Compound; Space group; Case; Theory; Ionization potential [eV]; experimental value
C21H13CdNO4; P-1, no. 2; (1-10) surface, outermost layer O (out of O2H), subsurface 2 H, CH, OH (out of O2H) and H, from the bulk band edges; HSE06; 6.8; -
novgorodovaite (Ca2(C2O4)Cl2·2H2O); -; (110) surface, outermost layer Ca, subsurface OH, from the bulk band edges; r2SCAN; 6.6; -
ordered Mg0.5Zn0.5Se; P-4m2, no. 115; (112) surface, outermost layer MgZnSe2, subsurface MgZnSe2, from the bulk band edges; HSE06; 6.6; -
C6H3B3F9K3; P-1, no. 2; (011) surface, outermost layer F, subsurface F, half a layer of K, BF, H and F, from the bulk band edges; r²SCAN+rVV10; 6.9; -
AgV(SO4)2; R-3, no. 148; (10-11) surface, outermost layer half a layer of VO2, subsurface O, from the bulk band edges; r²SCAN+U; 7.0; -
C14H20CoCuN4O12; P-1, no. 2; (10-2) surface, outermost layer half a layer of H2O2, subsurface H, from the bulk band edges; HSE06; 6.0; -
Mg2Nb2O7; C2/m, no. 12; (110) surface, outermost layer O, subsurface O and Mg, from the bulk band edges; HSE06; 8.8; -
C10H8Br4CdN2; P21/c, no. 14; (010) surface, outermost layer H, subsurface Br, C (out of CN), half a layer of C, H, half a layer of C, half a layer of C, H, half a layer of C, N (out of CN), H and Br, from the bulk band edges; r²SCAN+rVV10; 5.2; -
Hg2ZnS3; Cmc21, no. 36; (110) surface, outermost layer HgZnS, subsurface S, from the bulk band edges; r2SCAN; 5.8; -
half-Heusler LiAlSi; -; (311) surface, outermost layer half a layer of Si, subsurface Al, from the bulk band edges; HSE06; 4.2; -
FeSi-type RuGe; -; (100) surface, outermost layer Ru, subsurface Ge, from the bulk band edges; r2SCAN; 4.7; -
LaCuTeS; P21/c, no. 14; (11-1) surface, outermost layer Te, subsurface Cu, from the bulk band edges; r2SCAN; 4.7; -
Ba2Hf3O8; C2/m, no. 12; (100) surface, outermost layer Ba, subsurface 4 O, from the bulk band edges; r2SCAN; 3.3; -
G-La2Si2O7; -; (10-2) surface, outermost layer La, subsurface 2 O, from the bulk band edges; r2SCAN; 5.2; -
Ba3Sb4; Fdd2; (101) surface, ending in Sb over Sb and 2 Ba, from the bulk band edges; HSE06; 3.8; -
LaInO3; P63cm; (21-30) surface, ending in In0.5O (out of LaInO3) over half a plane of O, LaIn0.5O (out of LaInO), half a plane of O and LaInO3, from the bulk band edges; HSE06; 6.4; -
W2MoSe6; P3m1, no. 156; (0001) surface, outermost layer Se, subsurface W, Se, Se and Mo, from the bulk band edges; r²SCAN+rVV10; 5.1; -
PbSb2Te4; R-3m; (0001) surface, ending in Te over Sb, from the bulk band edges; r²SCAN+rVV10; 4.8; -
cubic GaMo4Se8; -; (100) surface, outermost layer 4 Se, subsurface 2 Mo, from the bulk band edges; r2SCAN; 5.2; -
KNbF6; P42/mcm, no. 132; (001) surface, outermost layer half a layer of K, subsurface 2 F, from the bulk band edges; r2SCAN; 8.9; -
K6Si2OS6; P21/c, no. 14; (11-1) surface, outermost layer half a layer of K, subsurface K, half a layer of K and S, from the bulk band edges; r²SCAN+rVV10; 3.8; -
AgVTeO5; P21/c, no. 14; (001) surface, outermost layer half a layer of O, subsurface Te, Ag, O, O, O, V, half a layer of O and 2 O, from the bulk band edges; r2SCAN; 5.8; -
Ba2GdCl7; P21/c; (010) surface, ending in Cl over Gd, from the bulk band edges; r²SCAN+rVV10; 7.6; -
chalcocyanite (CuSO4); -; (110) surface, outermost layer O, subsurface 2 O, from the bulk band edges; HSE06; 9.4; -
BaNb2O3(PO4)2; R-3c, no. 167; (0001) surface, outermost layer half a layer of Ba, subsurface O, from the bulk band edges; r2SCAN; 5.4; -
SnI2; C2/m, no. 12; (001) surface, outermost layer I, subsurface Sn, from the bulk band edges; r²SCAN+rVV10; 5.6; SnI2 (C2/m): ionisation energy 5.64 eV (film, UPS)
beta-Sr2CrO4; -; (100) surface, outermost layer O (out of SrO), subsurface Sr, SrO2, Cr, O, O, Cr, SrO2, O, Sr, SrO, SrO, O, Cr, O, O and CrO, from the bulk band edges; HSE06; 4.1; -
SrZr(PO4)2; P-1, no. 2; (011) surface, outermost layer O, subsurface 2 O, from the bulk band edges; r2SCAN; 7.9; -
Ca3Cu2Zn2As4; P-3m1; (0001) surface, ending in Zn over As, from the bulk band edges; HSE06; 3.9; -
Na2Mn3Cl8; R-3m, no. 166; (10-11) surface, outermost layer half a layer of Cl, subsurface Mn, from the bulk band edges; HSE06; 7.7; -
BaBPO5; P3121, no. 152; (21-30) surface, outermost layer O (out of BO2), subsurface BaPO2 (out of Ba2BP2O2), O, half a layer of O, BaP, BO (out of BO2), O, 2 O (out of 3 O), O, BO2, BaBPO2 (out of Ba2BP2O2), O, half a layer of O and BaP, from the bulk band edges; r2SCAN; 7.2; -
K2PtTe2; Immm; (011) surface, ending in K over Te, from the bulk band edges; r²SCAN+rVV10; 3.6; -